Calculated properties

compound & symmetry & system & experimental value & functional & remark & theoretical band gap [eV] \\
\hline
Si$_5$C$_3$ & R3m, no. 160 & uniaxial strain ε = -1% along [0001] & - & DFT-HSE06 & - & 0.0 \\
orthorhombic ZnGeN2 & Pna21 & +2.25% biaxial strain in the (001) plane, other dimensions held & unstrained ZnGeN2 (beta-NaFeO2-type orthorhombic, Pna21): band gap 3.4 eV (powder, UV-vis diffuse reflectance) & SOGGA11 & - & 1.9 \\
FeRuAl$_4$ & Cmmm, no. 65 & - & - & PBEsol+DMFT & - & 0.0 \\
Sn$_2$Bi$_2$S$_5$ & Cm, no. 8 & - & - & AM05 & doubtful: the gap is so narrow that the bands may be crossed or inverted & 0.1 \\
Cs$_2$LiBiCl$_6$ & Fm$\bar{3}$m, no. 225 & - & - & rSCAN & - & 4.0 \\
GeB$_2$ZrS$_3$O$_3$ & P1, no. 1 & - & - & DFT-HSE06 & - & 3.0 \\
Na$_3$AgAu$_2$C$_6$ & C2/m, no. 12 & - & - & DFT-r2SCAN & - & 1.3 \\
CoRuAu$_2$ & I$\bar{4}$m2, no. 119 & - & - & HSE12s & - & 0.0 \\
HfNb2O4 & I41/amd & on the lattice of HfV2O4 & - & DFT-HSE06 & - & 0.0 \\
Cd$_2$ZnTe$_3$ & P3m1, no. 156 & biaxially strained by +1% in the (0001) plane & - & DFT-HSE06 & - & 1.5 \\
ordered Rb$_{0.5}$K$_{0.5}$AgTe & C2/m, no. 12 & - & - & DD-RSH-CAM & - & 1.7 \\
Mg$_3$Zr$_2$ & R$\bar{3}$m, no. 166 & biaxially strained by +1% in the (0001) plane & - & DFT-HSE06 & - & 0.0 \\
HfSnO4 & Cmmm & at 2.5 GPa & - & DFT-r2SCAN & - & 3.1 \\
scheelite-type HfSiO$_4$ & - & biaxially strained by +2.4% in the (110) plane & unstrained HfSiO4 (amorphous): band gap 6.0 eV & GLLB-SC & - & 7.8 \\
LaAlF$_6$ & Fm$\bar{3}$m, no. 225 & - & - & LAK & - & 7.3 \\
wurtzite GaP & P6$_3$mc, no. 186 & - & GaP (P63mc): band gap 2.19 eV (nanostructure, film, 10 K, photoluminescence excitation) & GW (G0W0 from PBE) & - & 2.0 \\
InBiTe$_2$ & R3m, no. 160 & - & - & WC & - & 0.4 \\
In3Al3P2Sb4 & P3m1 & on the lattice of Ga3Al3P2Sb4 & - & LAK & - & 0.3 \\
Sc$_6$Sb$_2$PS$_3$ & C2/m, no. 12 & - & - & DFT-r2SCAN & - & 0.0 \\
ordered Ba$_{0.25}$Sr$_{0.75}$O & Pm$\bar{3}$m, no. 221 & 2 GPa & - & N12-SX & - & 4.0 \\
LaAlCN$_2$O$_2$ & P3m1, no. 156 & - & - & DFT-HSE06 & - & 4.0 \\
BaB2GeO6 & R-3 & +0.75% uniaxial strain along [0001] & - & DFT-HSE06 & - & 6.2 \\
ordered Mg$_{0.5}$Cd$_{0.5}$HOCl & P3m1, no. 156 & - & - & DFT-PBEsol & - & 3.0 \\
ordered In$_{0.2}$Sc$_{0.2}$Al$_{0.6}$N & R3m, no. 160 & uniaxial strain ε = -2.4% along [0001] & - & DFT-HSE06 & - & 2.9 \\
AgAlS2 & P3m1 & -2.4% biaxial strain in the (11-20) plane, other dimensions held & unstrained AgAlS2 (I-42d): band gap 3.13 eV (single crystal, room-temperature gap) & GLLB-SC & - & 3.4 \\
Pb$_6$CdSe$_7$ & I4/mmm, no. 139 & - & - & DFT-PBEsol & - & 0.3 \\
SrCoS$_2$O$_8$ & C2/m, no. 12 & - & - & DFT-HSE06 & - & 4.9 \\
BP & R-3m & - & BP (F-43m): band gap 2.0 eV (300 K) & GW (G0W0 from HSE06) & - & 1.7 \\
Li3Hg2In3Te8 & P-4 & - & - & DFT (LDA) & - & 0.7 \\
ordered In$_{0.5}$Al$_{0.5}$BP$_2$ & Pmm2, no. 25 & - & - & GW (G0W0 from HSE06) & - & 1.2 \\
CsRbHOCl & P1, no. 1 & - & - & DFT-HSE06 & - & 4.7 \\
Sn$_4$Ge$_7$Si & P3m1, no. 156 & (0001)-plane biaxial strain: -3%, cell clamped out of plane & - & WC & - & 0.0 \\